Simulation summary

At the GGA-PBEsol level, InGa2AlSb4 (Pm, No. 6) shows an energy of formation of -0.09 eV per atom. According to RPBE, post-perovskite calcium iridate (ε_biax = +1% in the (001) plane) has a net moment of 0.10 μB per atom. As measured, unstrained CaIrO3 (Cmcm) has a saturation moment per atom of 0.008 μB (polycrystal, 5 K, SQUID magnetometry). At the GGA-PBE level, Fe6GaSn (P4/mmm, No. 123) (at a pressure of 5 GPa) shows a density of states within about 0.2 eV of the Fermi level of 0.513 states/eV per atom, a spin polarisation near the Fermi level of -62.97 % and a largest spin moment on one atom of 2.332 μB. At the BLYP level, BaZn2PAs (P4mm, No. 99) (remark: doubtful: it includes the strain energy of another functional's geometry) shows an energy of formation of -0.67 eV per atom. According to GGA-PBEsol, ordered Ge1.5Si1.5N4 (C2, No. 5) ((100) biaxial strain, ε∥ = -3%, ε⊥ = 0) (remark: doubtful) has a mean electron mass of 0.64 electron masses. At the rigid-ion Morse (force field) level, ordered Mg0.5Zn0.5O (R3m, No. 160) shows an energy relative to the P-4m2 order of 0.790 meV/atom. At the DFT-LDA level, ScB3N4 (Pmm2) (remark: doubtful: it includes the strain energy of another functional's geometry) shows an energy of formation of -0.74 eV per atom. At the PET-MAD-S 1.6 (machine-learned potential) level, LuRuB (P-62m, No. 189) (remark: without LO-TO splitting) shows a top optical phonon of 473 cm⁻¹. According to AM05, CuMg (Pm-3m, No. 221) has an energy of formation of -0.05 eV per atom. At the LAK level, cubic aluminum arsenide shows a volume of 23.5 Å³ per atom. In experiments on it, the volume is 22.67 Å³/atom (diffraction). At the SCAN level, Fe2OS (R3m, No. 160) shows a net moment of 0.00 μB per atom. According to PBE+D3(BJ), WReS3Se (P3m1, No. 156) has a net moment of 0.09 μB per atom. At the DFT-LDA level, Sc2GaAlN4 (C2/m, No. 12) shows a hole mass (harmonic mean over directions) of 0.633 m_e. According to GGA-PBE, Li2TaNbO6 (R3, No. 146) (ε_biax = +2.25% in the (0001) plane) (remark: doubtful) has a hole mass (harmonic mean over directions) of 2.056 m_e. According to SevenNet-l3i5 (machine-learned potential), YNi3GaBi (P-6m2) has an energy of formation of -0.27 eV per atom. At the GGA-PBEsol level, wurtzite AlSb (P63mc) shows a mean electron mass of 0.15 electron masses. When AlSb (F-43m) is measured, the electron mass is 0.3 m_e (approximate).